Calculated properties

compound & symmetry & system & lab value & functional & remark & result \\
\hline
tetragonal AgGaTe$_2$ & P$\bar{4}$m2 & - & AgGaTe2 (I-42d): volume 29.51 Å³/atom (diffraction) & DFT-HSE06 & - & volume 30.8 Å³ per atom \\
monoclinic Ga$_2$O$_7$Si$_2$ & C2/m & -3.6% uniaxial deformation along [001], cell otherwise fixed & - & TASK & - & mean electron mass 0.46 electron masses \\
Nb2MoIr & P4/mmm & - & - & DFT-r2SCAN & - & volume 16.4 Å³ per atom \\
cubic FeLa$_3$Mg & Pm$\bar{3}$m & - & - & rSCAN & - & density of states within about 0.2 eV of the Fermi level 1.040 states/eV per atom \\
trigonal CSi & P3m1 & - & CSi (alpha, wurtzite, P63mc): electron mass 0.6 m_e (300 K) & MN12-SX & - & mean electron mass 0.36 electron masses \\
rhombohedral AlNi$_3$Rh$_3$Ru & R3m & - & - & DFT-r2SCAN & - & volume 12.5 Å³ per atom \\
Al1 Cl6 Rb2 Tl1 & P4/mmm & - & - & rev-vdW-DF2 & - & density of states within about 0.2 eV of the Fermi level 0.111 states/eV per atom \\
monoclinic MoPt$_4$Se$_{10}$ & C2/m & - & - & r2SCAN+rVV10 & - & energy of formation -0.41 eV per atom \\
cubic Br$_6$NaV & F$\bar{4}$3m & - & - & DFT-r2SCAN & - & energy of formation -1.06 eV per atom \\
AlGa & R-3m & -1.5% biaxial strain in the (0001) plane & - & DFT-HSE06 & doubtful: the k-mesh, or the interpolation on it, may be too coarse & volume 16.8 Å³ per atom \\
α-Si$_2$U & - & - & formation enthalpy -129.7 kJ/mol, or -0.4481 eV/atom (tetragonal, 298 K) & DFT-HSE06 & - & energy of formation -0.32 eV per atom \\
Sc2Al2GaN5 & R-3m & - & - & DFT-PBEsol & - & elastic Debye temperature 842.9 K \\
rhombohedral Bi$_2$S$_6$Sr$_3$ & R$\bar{3}$m & - & - & rev-vdW-DF2 & - & energy of formation -1.47 eV per atom \\
WRu8 & I4/mmm & - & - & DFT-PBEsol & - & volume 13.6 Å³ per atom \\
HfTaSnS6 & Cm & on the lattice of HfVSnS6 & - & OFR2 & - & density of states within about 0.2 eV of the Fermi level 0.232 states/eV per atom \\
tetragonal CrGa$_5$Y & P4/mmm & spin polarization neglected & - & DFT (LDA) & - & density of states within about 0.4 eV of the Fermi level 0.771 states/eV per atom \\
orthorhombic Al$_3$Fe$_5$ & Cmmm & -1.5% axial strain in the [001] direction & - & DFT-PBEsol & - & net moment 0.42 μB per atom \\
L10 FeNi & P4/mmm & shear strain of +6.75% between the [001] and [110] directions & unstrained Fe0.5Ni0.5 (alloy, Fm-3m): saturation moment per atom 1.56 μB (single crystal, 300 K, disordered, volume magnetization) & DFT (LDA) & - & net moment 1.49 μB per atom \\
Pt9LiAg2 & P-3m1 & -0.8% biaxial strain in the (0001) plane & - & SevenNet-0 (machine-learned potential) & - & volume 15.6 Å³ per atom \\
monoclinic C$_6$Cl$_4$S$_4$ & P2$_1$/c & +2.4% axial strain in the [001] direction & - & rVV10 & - & calculated band gap 0.99 eV \\
hexagonal Ge$_2$Ir$_3$Nb$_3$Si & P$\bar{6}$2m & - & - & WC & doubtful: the average over energy may be far from the value at the Fermi level itself, and can even change the other way & density of states within about 0.2 eV of the Fermi level 0.935 states/eV per atom \\
AuAsSe & P21/m & - & - & DFT-HSE06 & - & calculated band gap 0.00 eV \\
tetragonal AgCu$_3$Ga$_3$ & I4mm & - & - & DFT-r2SCAN & - & calculated band gap 0.00 eV \\
BaRu2Ge2 & Fddd & - & - & DFT-r2SCAN & - & lattice constant a 6.478 Å; lattice constant b 10.58 Å; lattice constant c 12.62 Å; density 7.448 g/cm³; mean distance to the nearest neighbour 2.605 Å; shortest distance from Ba to its first shell of neighbours 3.422 Å \\
trigonal Mo$_3$Nb$_4$Ru$_2$ & P$\bar{3}$m1 & - & - & r2SCAN+rVV10 & - & calculated band gap 0.00 eV \\
tetragonal AlCd$_3$Pd$_4$ & I4/mmm & - & - & DFT-PBEsol & - & density of states within about 0.2 eV of the Fermi level 0.359 states/eV per atom \\
monoclinic Ag$_3$Cu$_5$ & P2/m & under biaxial strain of +3% in the (001) plane & - & DFT-PBEsol & - & energy relative to the unstrained cell 7.252 meV/atom; mean in-plane stress, positive in tension 2.210 GPa \\
tetragonal AgCd$_2$GaS$_4$ & I$\bar{4}$2m & - & AgCd2GaS4 (orthorhombic, Pmn21): optical gap 2.15 eV (300 K) & SCAN0 & - & calculated smallest direct gap 2.962 eV \\
tetragonal AuPd$_5$ & P4/mmm & - & - & DFT-PBEsol & - & volume 14.9 Å³ per atom \\
Au$_2$Rb$_5$KBr$_4$ & C2/m & - & - & DFT-PBEsol & - & volume 39.5 Å³ per atom \\
orthorhombic OTe$_5$Zn$_6$ & I222 & - & - & DFT-HSE06 & - & calculated band gap 0.38 eV \\
Sr2YO3F & P4/nmm & - & - & DFT-r2SCAN & - & volume 17.1 Å³ per atom \\